DFT results

GeRh8 (space group I4/mmm); PET-OMat-S (machine-learned potential); volume 14.1 Å³ per atom
Br3H4NNi (space group P63); PBEsol+DMFT; largest lasting moment of a d shell in the paramagnet 1.874 μB; largest instantaneous moment of a d shell 1.909 μB
C14 Laves phase Cr2Ti, -1.5% biaxial strain in the (10-10) plane; DFT-HSE06; volume 12.8 Å³ per atom [expt.: unstrained Cr2Ti (P63/mmc): volume = 14.05 Å³/atom (diffraction)]
Ta2Pd2GeSi (space group Pmc21); AM05; density of states within about 0.4 eV of the Fermi level 0.527 states/eV per atom